DFT results

Q: What does r2SCAN give for Ba4Te3Se (Pm-3m) (remark: without LO-TO splitting)?
A: The highest-frequency Γ mode without LO–TO splitting is 110 cm-1.

Q: What does PET-OMat-S (machine-learned potential) give for MoRu2Cu (P4/mmm) (remark: without LO-TO splitting)?
A: The highest-frequency Γ mode without LO–TO splitting is 217 cm-1.

Q: What does SevenNet-0 (machine-learned potential) give for BaCaNi (P2_1/m) (under uniaxial strain of -2% in the [100] direction) (remark: doubtful: it relaxed to a cell whose proportions differ from the given one's by over 8%; without LO-TO splitting)?
A: The highest-frequency Γ mode without LO–TO splitting is 181 cm-1.

Task: estimate the PBEsol result for Sc2CuIn (P4/mmm) (pressure: 1 GPa) (remark: doubtful: differences from other cells or methods may come from unequal k-meshes, smearings or other settings; without LO-TO splitting).
Answer: highest-frequency Γ mode without LO–TO splitting 236 cm-1

Task: estimate the r2SCAN result for vacancy-ordered double perovskite cesium hexabromozirconate (remark: without LO-TO splitting).
Answer: highest-frequency Γ mode without LO–TO splitting 224 cm-1

Q: What does optB88-vdW give for rock-salt indium mononitride (Fm-3m) (under uniaxial strain of -3% in the [110] direction) (remark: without LO-TO splitting)?
A: The highest-frequency Γ mode without LO–TO splitting is 300 cm-1.
In experiments on InN (F-43m), the highest zone-centre phonon is 457 cm⁻¹ (film, Raman scattering).

Task: estimate the PET-OMat-S (machine-learned potential) result for Sr2Se3 (I4_1md) (remark: without LO-TO splitting).
Answer: highest-frequency Γ mode without LO–TO splitting 232 cm-1

Task: estimate the PET-OMat-S (machine-learned potential) result for MgGa2 (P6/mmm) (remark: without LO-TO splitting).
Answer: highest-frequency Γ mode without LO–TO splitting 169 cm-1

Q: What does r2SCAN give for K3Ta2SbO9 (P-3m1) (remark: without LO-TO splitting)?
A: The highest-frequency Γ mode without LO–TO splitting is 905 cm-1.

Task: estimate the PBEsol result for KLu2FeO6 (R-3) (remark: without LO-TO splitting).
Answer: highest-frequency Γ mode without LO–TO splitting 697 cm-1

Q: What does r2SCAN give for Ga6P2As3Sb (P3m1) (remark: without LO-TO splitting)?
A: The highest-frequency Γ mode without LO–TO splitting is 367 cm-1.

Q: What does PET-OMat-S (machine-learned potential) give for Ba2CoAuN (P4/mmm) (pressure: 3 GPa) (remark: without LO-TO splitting)?
A: The highest-frequency Γ mode without LO–TO splitting is 768 cm-1.

Task: estimate the HISS result for Ni6SiAs (P4/mmm) (remark: without LO-TO splitting).
Answer: highest-frequency Γ mode without LO–TO splitting 334 cm-1

Q: What does r2SCAN give for KInS (P2_1/m) (+1% (001) biaxial strain) (remark: without LO-TO splitting)?
A: The highest-frequency Γ mode without LO–TO splitting is 223 cm-1.

Task: estimate the r2SCAN result for PbP2O6 (C2/m) (remark: without LO-TO splitting).
Answer: highest-frequency Γ mode without LO–TO splitting 1259 cm-1

Task: estimate the PBEsol result for TiMo7 (Cmmm) (remark: without LO-TO splitting).
Answer: highest-frequency Γ mode without LO–TO splitting 302 cm-1

Q: What does PET-MAD-S 1.6 (machine-learned potential) give for ZrNbGe2Sb2 (P4mm) (remark: without LO-TO splitting)?
A: The highest-frequency Γ mode without LO–TO splitting is 225 cm-1.

Q: What does PET-MAD-S 1.6 (machine-learned potential) give for CdSiP2 (Pna21) (on the lattice of ZnSiP2) (remark: without LO-TO splitting)?
A: The highest-frequency Γ mode without LO–TO splitting is 574 cm-1.

Q: What does HSE06 give for α-ditantalum carbide (P-3m1) ([11-20]–[1-100] shear strain: +3.6%) (remark: without LO-TO splitting)?
A: The highest-frequency Γ mode without LO–TO splitting is 708 cm-1.

Q: What does r2SCAN+D3(BJ) give for Zr3PtSe8 (P-3m1) (pressure: 3 GPa) (remark: without LO-TO splitting)?
A: The highest-frequency Γ mode without LO–TO splitting is 278 cm-1.

Task: estimate the PBEsol result for SrCa2Ga (P4/mmm) (remark: without LO-TO splitting).
Answer: highest-frequency Γ mode without LO–TO splitting 171 cm-1

Task: estimate the HSE06 result for W2MoGeC4 (P3m1) (remark: without LO-TO splitting).
Answer: highest-frequency Γ mode without LO–TO splitting 747 cm-1

Task: estimate the HSE06 result for La2PdCuGe2 (P-6m2) (remark: without LO-TO splitting).
Answer: highest-frequency Γ mode without LO–TO splitting 220 cm-1

Q: What does HSE06 give for LiZrBi (P4/nmm) (in the ScZrBi lattice) (remark: without LO-TO splitting)?
A: The highest-frequency Γ mode without LO–TO splitting is 247 cm-1.

Q: What does r2SCAN give for Ru4GeSi3 (R3) (remark: without LO-TO splitting)?
A: The highest-frequency Γ mode without LO–TO splitting is 436 cm-1.

Task: estimate the r2SCAN result for In4AlP3Sb2 (Imm2) (pressure: 8 GPa) (remark: without LO-TO splitting).
Answer: highest-frequency Γ mode without LO–TO splitting 429 cm-1

Task: estimate the PBEsol result for HfInSn (Cmcm) (remark: without LO-TO splitting).
Answer: highest-frequency Γ mode without LO–TO splitting 181 cm-1

Q: What does PET-OMat-S (machine-learned potential) give for Ta3WMo2 (P4/mmm) (remark: without LO-TO splitting)?
A: The highest-frequency Γ mode without LO–TO splitting is 219 cm-1.

Task: estimate the PBEsol result for Zr2RhGe (P21/m) (remark: without LO-TO splitting).
Answer: highest-frequency Γ mode without LO–TO splitting 228 cm-1

Task: estimate the PET-OMAD-S (machine-learned potential) result for V4Mo (R-3m) (pressure: 8 GPa) (remark: without LO-TO splitting).
Answer: highest-frequency Γ mode without LO–TO splitting 276 cm-1

Task: estimate the r2SCAN result for ZrTi2O (Cmmm) (remark: without LO-TO splitting).
Answer: highest-frequency Γ mode without LO–TO splitting 531 cm-1

Q: What does r2SCAN+D3(BJ)-ATM give for CsK4CuO2Se (P4/mmm) (-1.5% uniaxial strain along [001]) (remark: without LO-TO splitting)?
A: The highest-frequency Γ mode without LO–TO splitting is 658 cm-1.